monoclinic MgRh3O6 in P2/m, #10 by DFT-r2SCAN -> d_NN(Rh–O) 1.86 angstrom, d_NN(Mg–O) 2.13 angstrom
triclinic AgPS4 in P-1, #2 by r2SCAN+rVV10 -> mean Bader effective charge Q_B of Ag 0.62 e, mean Bader effective charge Q_B of P 1.69 e, mean Bader effective charge Q_B of S -0.58 e
tetragonal SnGeO4 in I4_1md, #109 by DFT-r2SCAN -> mean Bader effective charge Q_B of Sn 2.64 e, mean Bader effective charge Q_B of Ge 2.56 e, mean Bader effective charge Q_B of O -1.30 e
tetragonal UMn4P2 in P4_2/mnm, #136 by DFT-r2SCAN -> mean Bader effective charge Q_B of U 1.41 e, mean Bader effective charge Q_B of Mn 0.38 e, mean Bader effective charge Q_B of P -1.45 e
cubic NdCu4Au in F-43m, #216 by DFT-r2SCAN -> imaginary part of the interband dielectric function at 3 eV 13, imaginary part of the interband dielectric function at 5 eV 8.6
cubic perovskite CsCdF3 in Pm-3m by DFT-r2SCAN -> elastic tensor component C11 116 GPa, elastic tensor component C12 40.0 GPa, elastic tensor component C44 23.5 GPa [measured: C11 = 107.8 GPa (elastic wave velocities), C12 = 40.5 GPa (elastic wave velocities), C44 = 25 GPa (elastic wave velocities)]
triclinic LiNbAs2O7 in P1, #1 by r2SCAN shifted to the HSE06 gap -> long-wavelength refractive index 1.93, electronic contribution to the dielectric constant 3.73, real part of the complex refractive index at 589 nm 1.98, static electronic birefringence 0.162, refractive-index anisotropy at 589 nm 0.188, Abbe value 26
tetragonal Mg2RhPd in P4/mmm, #123 by DFT-r2SCAN -> Re(ε) at 633 nm -11, imaginary part of the dielectric constant at a wavelength of 633 nm 18
tetragonal Sr2Pd3CuAs4 in P-4m2, #115 by DFT-r2SCAN -> ⟨V_Bader⟩(Sr) 18.2 Å³, ⟨V_Bader⟩(Pd) 20.0 Å³, ⟨V_Bader⟩(Cu) 15.1 Å³, ⟨V_Bader⟩(As) 21.5 Å³
monoclinic HgBi2 in C2/c, #15 by r2SCAN+rVV10 -> modulus of rigidity 8.8 GPa, Young's modulus of elasticity 24.6 GPa, Poisson's coefficient ν 0.40, calculated density 11 g/cm^3, bulk modulus 36.6 GPa, universal anisotropy factor A_U 7.2
Na3As-type Na3Sb by r2SCAN+rVV10 -> d_NN(Na–Sb) 3.06 angstrom
rhombohedral Sc3Ru4In in R-3m, #166 by DFT-r2SCAN -> d_NN(Sc–Ru) 2.74 angstrom, d_NN(Ru–In) 2.76 angstrom
tetragonal Tl3Mn2Br2Cl5 in I4/mmm, #139 by r2SCAN+U+rVV10 -> abs(m_spin) on Mn (SOC) 4.42 Bohr magnetons
orthorhombic Ag7Zn3Ga2 in Fmmm, #69 by DFT-r2SCAN -> mean Bader effective charge Q_B of Ag -0.16 e, mean Bader effective charge Q_B of Zn 0.29 e, mean Bader effective charge Q_B of Ga 0.14 e
tetragonal SrCaFeO4 in I4mm, #107 by r2SCAN+U -> reflectivity (450 nm) 25 %, reflectivity (550 nm) 17 %, reflectivity (633 nm) 13 %, reflectivity (650 nm) 12 %
CsLi3Sn4Br12 in Im-3 by r2SCAN+rVV10 -> calculated E_g^dir 1.91 eV, calculated band-gap energy (incl. SOC) 1.61 eV
monoclinic PdIrTe4 in P2/m, #10 by r2SCAN+rVV10 -> maximum ρλ over the transport axes 33.5 ×10⁻¹⁶ Ω m²
La2Ag12Al5 in R-3m by DFT-r2SCAN -> ħω_p 3.81 eV, RMS Fermi velocity 5.04 ×10⁵ m/s, product of electrical resistivity ρ and carrier mean free path λ 18.9 ×10⁻¹⁶ Ω m², minimum unscreened plasma frequency 3.50 eV, maximum Drude plasma frequency 3.95 eV, figure of merit ρλ along the optimal transport axis 17.6 ×10⁻¹⁶ Ω m²
orthorhombic Ca2Pt2As in Immm, #71 by DFT-r2SCAN -> Re(ε) at 633 nm -1.8, imaginary part of the dielectric constant at a wavelength of 633 nm 16
orthorhombic ScRuSb in Pnma, #62 by DFT-r2SCAN -> ratio of absorption cross-section to particle volume for a small sphere suspended in water at wavelengths of 400 to 700 nm 12 μm²/μm³, ratio of absorption cross-section to particle volume for a small sphere suspended in water at wavelengths of 700 to 1350 nm 4.3 μm²/μm³
orthorhombic CaLaCuSe2S in Cmcm, #63 by DFT-r2SCAN -> band-gap shift per unit pressure -18.6 meV/GPa, calculated V(dE_g/dV) 0.98 eV, calculated volume deformation potential of the minimum direct band gap 0.37 eV, bulk modulus 52.8 GPa
tetragonal Ca3MgS4 in P4/mmm, #123 by DFT-r2SCAN -> electron effective mass m* 0.47 mₑ
tetragonal WNi5Zn4 in P4/mmm, #123 by DFT-r2SCAN -> reflectivity (450 nm) 46 %, reflectivity (550 nm) 59 %, reflectivity (633 nm) 61 %, reflectivity (650 nm) 62 %
rhombohedral BaYSe2 in R-3m, #166 by r2SCAN+rVV10 (remark: metallic, and in good metals electrons carry most of the heat) -> Pugh's ductility index (B/G) 1.71, P-wave velocity V_P 4.42 km s⁻¹, shear sound velocity 2.53 km s⁻¹, mean sound velocity v_m 2.81 km s⁻¹, T_D 274 K, minimum lattice thermal conductivity κ_min 0.56 W/m-K